Calculations on orthorhombic GeIrPtSi (space group Pmn2_1, #31) with PBEsol yield a lattice parameter along the a axis of 3.594 Å, a unit-cell parameter b of 5.484 Å, a c of 6.098 Å, a density of 13.49 g/cm³, a ⟨d_NN⟩ of 2.432 Å and a minimum nearest-neighbour distance of 2.399 Å.

Calculations on the (11-20) surface of GaAlAsSb (space group R3m) (8.5 Å film) with PET-OMAD-S (machine-learned potential) yield an E_surf of 0.54 J m⁻².

With PBEsol, we obtain for NaLiCa6N2 (space group P-6m2) a theoretical energy gap of 0.00 eV.

Calculations on monoclinic ordered Sb2S0.5Se1.5Te (space group Cm, #8) with SevenNet-0+D3(BJ) (machine-learned potential) (remark: without LO-TO splitting) yield a highest phonon wavenumber at q = 0 (without LO–TO splitting) of 218 cm^-1.

With revPBE, we obtain for the (110) surface of Ca3BN3 (space group P4/mmm) (10.1 Å film) (remark: doubtful: it includes the strain energy of another functional's geometry) an E_surf of 0.56 J m⁻².

With LDA, we obtain for an ultrathin sheet of GeS2Se2Ti a DOS within ~0.4 eV of E_F of 0.251 states/eV per atom.

Calculations on Mn_{Sn} in hexagonal NbS2Sn (space group P6_3/mmc, #194) (site fraction 1/8) with PBEsol yield a substitution energy E_sub of 1.08 eV.

Calculations on a (010) film of CoCuSi2 (about 12 Å thick (on the ordered crystal's own axes), with Li for the outermost Cu) with LDA yield a DOS within ~0.2 eV of E_F of 0.429 states/eV per atom.

With PBE, we obtain for rhombohedral Al2CS(11-20) surface (space group R3m, #160) (5.2-Å-thick slab) an E_surf of 1.30 J m⁻².

With PBEsol, we obtain for trigonal ordered Ga0.5Al0.5Bi (space group P3m1, #156) a formation energy of 0.10 eV per atom.

Calculations on a neutral Cu vacancy (site 1 of 3) in AuCuSn2 (space group R3) (24-atom cell, from the pure elements) with PBE yield an E_form of 0.23 eV.

With HSE03, we obtain for P_{Si} in 3C-CSi (site fraction 1/27) (remark: doubtful) a total spin moment m_s of the cell of 0.250 μB and a maximum site-projected spin moment of 0.006 μB.

Calculations on WZ InP with PBE yield a theoretical largest E_g near the Fermi energy of 0.506 eV and a theoretical E_gap (HOMO-LUMO) of 0.506 eV. When InP (P63mc) is measured, the band gap is 1.42 eV (nanostructure, 300 K, photoluminescence).

Calculations on the (10-10) surface of CdS (space group P63/mmc) (9.9 Å film) with HSE06@PBE yield a theoretical energy gap of 1.42 eV. In experiments on bulk CdS (phase not stated), the band gap is 2.4 eV (bulk macrocrystals).

Calculations on cubic OsSe2(001) surface (space group Pa-3, #205) (8.9-Å-thick slab) with PBEsol yield an E_surf of 1.37 J m⁻².

With PBEsol, we obtain for tetragonal ordered InP0.8Sb0.2 (space group I-4m2, #119) a theoretical energy gap of 0.00 eV.

With PET-OMat-S (machine-learned potential), we obtain for LiAg2Br3 (space group Cmmm) (remark: without LO-TO splitting) a highest phonon wavenumber at q = 0 (without LO–TO splitting) of 164 cm^-1.

Calculations on orthorhombic Ag3Au2CuIn2 (space group Pmm2, #25) with PW91 (remark: doubtful: it includes the strain energy of another functional's geometry) yield a formation energy of 0.05 eV per atom.

Calculations on a neutral Nb-on-W antisite (next to 3 S and 3 Se) in NbWS3Se (space group P1) (24-atom cell, from the pure elements) with r2SCAN+D3(BJ)+SOC (remark: doubtful: it includes the strain energy of another functional's geometry) yield an E_form of -0.97 eV.

Calculations on the (010) surface of In2Ga3P5 (space group Cm) (4.0 Å film) with HSE06@PBE yield a theoretical energy gap of 2.57 eV. When Ga0.6In0.4P (alloy, F-43m) is measured, the optical gap is 1.85 eV (continuous film 3-3.5 nm thick on GaP(111), ion-implanted and annealed, light absorption edge extrapolation).

With LDA, we obtain for the (110) surface of ZrTi2N3 (space group I4/mmm) (8.7 Å film) a DOS within ~0.2 eV of E_F of 0.493 states/eV per atom.

Calculations on orthorhombic CoSiV(010) surface (space group Pnma, #62) (8.8-Å-thick slab) with PBE yield an electron work function of 4.70 eV.

With LDA, we obtain for δ-MoN (space group P63mc) a DOS within ~0.4 eV of E_F of 0.396 states/eV per atom.

Calculations on CrNi3 (space group P-6m2) with MEAM (force field) yield a polycrystalline shear modulus in the Voigt-Reuss-Hill approximation of 73.18 GPa, a polycrystalline Young's modulus (Hill) of 193.5 GPa, a C11 of 301.3 GPa, a C12 of 146.9 GPa, a C13 of 100.5 GPa and a C33 of 336.4 GPa.